Computed values

Within optB88-vdW, Ge2PdRu (Pmc2_1, orthorhombic) is found to have a calculated band-gap energy of 0.00 eV.

Within PET-OMat-S (machine-learned potential), zinc-blende GaN (F-43m) is found to have an atomic volume of 11.8 Å3/atom. In experiments on GaN (P63mc), the volume is 11.52 Å³/atom (diffraction).

Within DFT (PBEsol), NbRhCoAg (Pmmm) is found to have a density of states N(E) averaged over approximately EF ± 0.2 eV of 0.248 states/eV per atom and a ⟨vF⟩ of 3.768 10⁵ m/s.

Within PET-OMat-S (machine-learned potential), HfZr (Cmmm) is found to have an atomic volume of 22.6 Å3/atom.

Within AM05, LaNbO6Sr2 (I4/m, tetragonal) is found to have a conduction-band effective mass of 0.86 m_0.

Within DFT (PBE), a sheet of Bi2GeTe4 (in-plane εxx = εyy = +3%) (remark: doubtful) is found to have a conduction band minimum below the vacuum level of 4.71 eV.

Within PET-OMAD-S (machine-learned potential), wurtzite MgTe (P63mc) is found to have a bulk modulus B0 of 36 GPa.

AlBNP (P-6m2, hexagonal) (uniaxial [11-20] strain of +2%) was studied in PET-OMat-S+D3(BJ) (machine-learned potential), where its E_strain equals 6.179 meV per atom and its uniaxial tensile stress (negative in compression) equals 6.994 GPa.

Pd2Si (P6_3/mmc, hexagonal) was studied in rev-vdW-DF2, where its density of states N(E) averaged over approximately EF ± 0.2 eV equals 0.475 states/eV per atom.

Within DFT (PBEsol), Ge4Sn (I-4m2, tetragonal) is found to have an atomic volume of 25.1 Å3/atom.

Within DFT-LDA, MnRb2Se2 (Ibam, orthorhombic) (+3.6% [010]/[100] shear strain) is found to have a largest on-site spin moment of 4.624 Bohr magnetons.

Within MACE-MPA-0 (machine-learned potential), β-N4Si3 is found to have an E − E(Fd-3m) of -151.9 meV per atom.